Computed values

| Crystal | Space group | System | Method | Remark | Result | experiment |
|---|---|---|---|---|---|---|
| ZnAl2SiO6 | P-3m1 | at 4.5 GPa | PBE+D3(BJ) | - | atomic volume 10 Å³/atom | - |
| BiSbTe3 | - | sheet | r²SCAN | - | computed energy gap 1.0 eV | - |
| Ge2Si9C | P3m1, no. 156 | biaxial ε_∥ = -0.8%, (0001) plane | SevenNet-0 (machine-learned potential) | - | atomic volume 19 Å³/atom | - |
| WMo2S6 | Cm | -0.75% uniaxial strain along [010] | MACE-MPA-0+D3(BJ) (machine-learned potential) | - | E_strained − E_unstrained 0.876 meV per atom; uniaxial stress (+ tensile, − compressive) -2.135 GPa | - |
| PtPdGe2 | Pmc21, no. 26 | [001] axis strained by +3%, remaining dimensions unchanged | PBE | - | electronic density of states near the Fermi level (within about 0.2 eV) 0.274 states/eV per atom | - |
| InGaPSb | Pmm2, no. 25 | biaxial ε_∥ = +2.4%, (100) plane | PBE | - | atomic volume 29 Å³/atom | - |
| marcasite-type FeSe2 | Pnnm, no. 58 | - | PET-MAD-S 1.6 (machine-learned potential) | - | shear modulus (VRH average) 90.79 GPa; modulus of elasticity (Hill average) 216.3 GPa | - |
| gamma-CuI | - | biaxial ε_∥ = -2.25%, (111) plane | PBEsol+D3 | - | m_e* 0.17 m0 | unstrained CuI (F-43m): electron mass = 0.3 m_e (quoted handbook value) |
| Bi2RuFeO6 | R3, no. 146 | biaxial ε_∥ = -1%, (0001) plane | PBEsol | - | atomic volume 12 Å³/atom | - |
| 1T-HfSe2 | P-3m1 | - | PBE+D3(BJ) | - | a-axis lattice constant 3.713 Å; c-axis lattice parameter 6.081 Å; ρ 7.696 g cm⁻³; mean nearest-neighbour (NN) spacing 2.666 Å | a = 3.748 Å (CdI2 type), density = 7.46 g/cm³ |
| Ti3C2Al | P63/mmc | - | SCAN | doubtful: it includes the strain energy of another functional's geometry | enthalpy of formation -0.9 eV per atom | - |
| ZnAl2O4 spinel | Fd-3m | -2.4% uniaxial strain along [001] | PBE | - | computed energy gap 3.9 eV | - |
| LaYV2O6 | Pmn21, no. 31 | +4.5% shear deformation between [001] and [100] | PBEsol | - | total magnetic moment per atom 0.4 μ_B/atom | - |
| Ni2CoPtAl4 | P4/mmm, no. 123 | - | WC | - | electronic density of states near the Fermi level (within about 0.2 eV) 0.475 states/eV per atom | - |
| Ru2Co | Fmmm, no. 69 | - | LDA (VWN) | - | electronic density of states near the Fermi level (within about 0.2 eV) 1.751 states/eV per atom; mean carrier speed at the Fermi energy 3.078 10⁵ m/s; DOS spin polarization near E_F -19.00 %; maximum spin magnetic moment on a single atom 1.504 μB | - |
| Si2GeN4 | P21/m | -2.4% biaxial strain in the (100) plane | PBEsol | - | E_strained − E_unstrained 18.28 meV per atom; mean biaxial stress (tension positive) -11.14 GPa | - |
| gamma-TeO2 | P212121, no. 19 | +1.5% equibiaxial strain in (001), other strain components zero | HSE06@PBE | - | computed energy gap 4.0 eV | unstrained TeO2 (amorphous): optical gap = 3.79 eV (UV optical absorption) |
| chalcopyrite CuAlS2 | I-42d, no. 122 | +4.5% axial strain in the [100] direction | PBE+D3(BJ) | - | m_e* 0.20 m0 | unstrained CuAlS2 (I-42d): electron mass = 0.12 m_e (single crystal, exciton reflectivity analysis) |
| TiBr2 | - | two-dimensional crystal, uniaxially strained by +2.4% along a shortest lattice vector | r2SCAN+rVV10 | doubtful: the gap is so narrow that the bands may be inverted | m_e* 1.56 m0 | - |
| Sr2ZrTiO6 | Fm-3m, no. 225 | biaxial ε_∥ = -1%, (111) plane | PBEsol | doubtful | orientationally averaged effective hole mass (harmonic average) 1.210 m0 | - |
| ordered W0.5Mo0.5Se2 | - | two-dimensional crystal, in-plane strain: +1.2%, biaxial | PBE | - | E_vac − E_VBM 5.2 eV | - |
| AlB5N6 | P-62m, no. 189 | [1-100] axis strained by +3%, remaining dimensions unchanged | HSE06@PBE | - | computed energy gap 5.1 eV | - |
| Ba2TiSnO6 | P4/mmm | +4.5% uniaxial strain along [110] | LDA (VWN) | - | orientationally averaged effective hole mass (harmonic average) 1.133 m0 | - |
| LaBiAl2O6 | P42/mcm | - | PBE | - | orientationally averaged effective hole mass (harmonic average) 1.174 m0; largest normal-mode wavenumber at the simulation cell's Brillouin-zone center 718.7 cm⁻¹; total energy with respect to the I-42m-ordered phase 2.333 meV per atom | - |